Simulation summary

Li$_{3}$Bi$_{5}$(PO$_{4}$)$_{6}$ (R3) by hybrid DFT (HSE06) -> mean atomic volume 13.6 Å³/atom
Pd$_{6}$GaSe$_{2}$ (I4mm) by DFT (r2SCAN) -> calculated electronic band gap 0.00 eV
Hg3Al2Se6 (R3), neutral Se vacancy, Se-rich by DFT (r2SCAN) -> E$_{f}$ 0.41 eV
NbO (Pm-3m), neutral Nb vacancy by r2SCAN with the RPA's correction -> niobium vacancy energy E$_{vac}$ with the random-phase approximation (RPA) correction 1.83 eV
Ir$_{3}$Si$_{5}$ (P2$_{1}$/c) by DFT (r2SCAN) -> formation energy per atom -0.67 eV per atom
ilmenite lithium niobate by the RPA on formation and cohesion (on r2SCAN's orbitals) -> formation energy from exact exchange plus RPA correlation (EXX+RPA) -2.67 eV per atom, cohesive energy in the random-phase approximation 5.83 eV per atom; vs measured: LiNbO3 (rhombohedral, R3c): formation enthalpy -1342 kJ/mol, or -2.782 eV/atom (powder, 298 K, oxide melt solution calorimetry with thermochemical cycle)
BiInTe (Pnma) by r2SCAN+rVV10 -> mean atomic volume 34.5 Å³/atom
Ba4CaMnSi8B4O28 (Fmm2), (001) surface by DFT (r2SCAN) (remark: may be polar) -> surface energy σ 1.21 J/m²
MnCrSeO$_{6}$ (001) (P2$_{1}$2$_{1}$2) by r2SCAN+U+rVV10 -> surface energy σ 0.21 J/m²
La2Ni2In (Pbam), (110) surface, no spin by DFT (r2SCAN) -> work function Φ 3.31 eV
CaTe$_{3}$O$_{8}$ (C2/c) by DFT (r2SCAN) -> theoretical density 5.65 g/cm^3, ΔE vs. competing phases -29 meV atom⁻¹, atomisation energy per atom 4.17 eV per atom; vs measured: density 5.699 g/cm³ (carlfriesite, calculated from cell, X-ray)
Sr16Co7CrNb8O48 (C2/m) by r2SCAN+U -> formation energy per atom -2.84 eV per atom
strontium metaniobate (201) (Pnma) by DFT (r2SCAN) -> surface energy σ 0.81 J/m²
Tb$_{2}$Zn$_{2}$Ga$_{3}$ (101) (Cmcm) by DFT (r2SCAN) -> surface energy σ 1.29 J/m²
Fe2P-type Pt$_{2}$Ge by DFT (r2SCAN) -> mean atomic volume 15.5 Å³/atom
LiOs2O6 (P321) by DFT (r2SCAN) -> theoretical density 9.05 g/cm^3, ΔE vs. competing phases -33 meV atom⁻¹, atomisation energy per atom 5.22 eV per atom, total density of states (TDOS) at E$_{F}$ 0.37 per eV per atom
Sr2ZnSi2O7 (P-421m) by r2SCAN+rVV10 -> bulk elastic modulus 101 GPa
YTiSbO$_{6}$ (Pna2$_{1}$) by DFT (r2SCAN) -> calculated electronic band gap 3.25 eV
Ca3Al2Si2 (Immm), (001) surface by DFT (r2SCAN) -> work function Φ 2.12 eV
MgSn(AsO$_{4}$)$_{2}$ (C2/m) by HSE06 with spin-orbit coupling where it matters -> conduction-band effective mass 0.40 m_e
AgIn$_{5}$S$_{8}$ (F$\bar{4}$3m) by DFT (r2SCAN) -> mean atomic volume 23.0 Å³/atom
Sr$_{4}$Zr$_{3}$O$_{10}$ (Pbca) by hybrid DFT (HSE06) -> calculated electronic band gap 5.33 eV
Mn$_{16}$TeO$_{31}$ (Cm) by r2SCAN+U -> theoretical density 5.18 g/cm^3, ΔE vs. competing phases 118 meV atom⁻¹, total density of states (TDOS) at E$_{F}$ 0.15 per eV per atom
Ca$_{2}$Zn$_{6}$Al (R$\bar{3}$m) by r2SCAN+rVV10 -> total magnetic moment per atom 0.00 Bohr magnetons per atom
Ti3GeC2 (P63/mmc) by r2SCAN+rVV10 -> theoretical density 5.45 g/cm^3, ΔE vs. competing phases -9 meV atom⁻¹, atomisation energy per atom 6.69 eV per atom, total density of states (TDOS) at E$_{F}$ 0.32 per eV per atom; vs measured: density 5.55 g/cm³
Pr$_{2}$Ni$_{2}$Sn (112) (Immm) by RPBE -> energy of hydrogen adsorption with the revised Perdew–Burke–Ernzerhof (RPBE) functional -0.50 eV, ΔE_NH$_{2}$* (RPBE) -0.63 eV, E$_{ads}$(H) − E$_{ads}$(NH$_{2}$) (RPBE) 0.13 eV
Ag$_{4}$CdGe$_{2}$S$_{7}$ (Cc) by r2SCANh -> calculated electronic band gap 1.83 eV
Bi$_{2}$SnS$_{4}$ (R$\bar{3}$m), neutral $\mathrm{V_{S}}$ defect, S-rich by HSE06+D3 -> E$_{f}$ 1.78 eV
Ca$_{3}$Au$_{4}$Ga$_{4}$ (Immm) by DFT (r2SCAN) -> theoretical density 8.69 g/cm^3, ΔE vs. competing phases 1 meV atom⁻¹, atomisation energy per atom 3.54 eV per atom, total density of states (TDOS) at E$_{F}$ 0.37 per eV per atom
Ag$_{2}$BeSiS$_{4}$ (I$\bar{4}$), $\mathrm{Ni_{i}}$ defect by the study of a defect in HSE06 (with r2SCAN's lattice and size correction) -> HSE06 donor charge transition level below the conduction band minimum 1.74 eV, ionisation energy of the defect's deepest level with respect to the nearer band edge (HSE06) 1.66 eV
TiNb$_{4}$Mo$_{3}$ (Im$\bar{3}$m) by DFT (r2SCAN) -> mean atomic volume 16.8 Å³/atom
La$_{2}$Mg$_{5}$Ag$_{5}$ (Pmmm), neutral $\mathrm{V_{La}}$ defect, La-rich by DFT (r2SCAN) -> E$_{f}$ 2.97 eV